DFT results

| compound | symmetry | system | experimental value | theory | remark | result |
|---|---|---|---|---|---|---|
| rutile germanium dioxide | - | at p = 3 GPa | - | r2SCAN+D3(BJ) | - | harmonic average of the effective mass of holes over crystal directions 1.278 m0 |
| 2H delafossite silver aluminate | - | - | - | PBEsol | doubtful | harmonic average of the effective mass of holes over crystal directions 2.332 m0 |
| α-B | R-3m | -3% biaxial strain in the (0001) plane | unstrained B (β-rhombohedral, R-3m): hole mass 1.8 m_e | vdW-DF2 | - | harmonic average of the effective mass of holes over crystal directions 0.268 m0 |
| cadmoselite (cadmium selenide) | - | - | hole mass 0.6 m_e | GLLB-SC | - | harmonic average of the effective mass of holes over crystal directions 0.258 m0 |
| tetragonal CaAl<sub>2</sub>S<sub>4</sub> (calcium thioaluminate) | I-4 | - | - | r2SCAN | doubtful | harmonic average of the effective mass of holes over crystal directions 1.110 m0 |
| rhombohedral GeC (germanium carbide) | R-3m | uniaxial strain ε = -1.2% along [0001] | - | PBE+D3 | - | harmonic average of the effective mass of holes over crystal directions 0.313 m0 |
| cubic antiperovskite Ca<sub>3</sub>NBi | - | - | - | PBEsol | - | harmonic average of the effective mass of holes over crystal directions 0.104 m0; polycrystalline shear modulus in the Voigt-Reuss-Hill approximation 50.86 GPa; aggregate Young's modulus Y (VRH) 118.5 GPa; elastic modulus C<sub>11</sub> 125.9 GPa; elastic modulus C<sub>12</sub> 25.62 GPa; elastic modulus C<sub>44</sub> 51.35 GPa |
| CaZn2P2 | P-3m1 | - | - | PBE | - | harmonic average of the effective mass of holes over crystal directions 0.222 m0 |
| rhombohedral KLaS<sub>2</sub> (potassium lanthanum sulfide) | R-3m | - | - | TPSS | - | harmonic average of the effective mass of holes over crystal directions 0.780 m0 |
| B1 strontium telluride | - | +1.6% equibiaxial strain in (001) | - | PBEsol | - | harmonic average of the effective mass of holes over crystal directions 0.331 m0; energy difference ΔE with respect to the unstrained lattice 4.956 meV/atom; ⟨σ<sub>∥</sub>⟩ (tension positive) 1.355 GPa |
| zinc blende ZnS | F-43m | - | hole mass 0.59 m_e (zincblende, 300 K), shear modulus 31.5 GPa (sphalerite, 298 K, isotropic average), Young's modulus 74.5 GPa (Cleartran), C11 104.6 GPa (single crystal, 300 K), C12 65.34 GPa (cubic, single crystal, 298 K, constant E) | PBEsol | - | harmonic average of the effective mass of holes over crystal directions 0.354 m0; polycrystalline shear modulus in the Voigt-Reuss-Hill approximation 34.54 GPa; aggregate Young's modulus Y (VRH) 90.58 GPa; elastic modulus C<sub>11</sub> 107.8 GPa; elastic modulus C<sub>12</sub> 66.08 GPa |
| trigonal CaMg<sub>2</sub>N<sub>2</sub> (calcium magnesium nitride) | P-3m1 | - | - | PBEsol | - | harmonic average of the effective mass of holes over crystal directions 0.461 m0 |
| GeSiC2 | P-6m2 | -3% uniaxial strain along [1-100], other dimensions held | - | r2SCAN+D3(BJ) | - | harmonic average of the effective mass of holes over crystal directions 0.547 m0; energy difference ΔE with respect to the unstrained lattice 22.91 meV/atom; axial stress under uniaxial loading (tensile positive) -16.15 GPa |
| InP (indium phosphide) | - | - | hole mass 0.6 m_e (zincblende) | TPSS | - | harmonic average of the effective mass of holes over crystal directions 0.117 m0 |
| cubic yttrium lutetium nickel antimonide (YLu<sub>3</sub>Ni<sub>4</sub>Sb<sub>4</sub>) | P-43m | - | - | LDA | doubtful: the gap is so narrow that the bands may be inverted | harmonic average of the effective mass of holes over crystal directions 0.253 m0 |
| K2PtCl6-type rubidium hexachlorozirconate | - | - | - | TPSS | doubtful | harmonic average of the effective mass of holes over crystal directions 1.696 m0 |